How well do first-principles methods describe C54H58Si2 (P-1)?

Volume: calculated: rVV10 9.113 Å³/atom; PET-OMAD-S+D3(BJ) (machine-learned potential) 8.807 Å³/atom | lab: 9.40 Å³/atom (90 K, diffraction)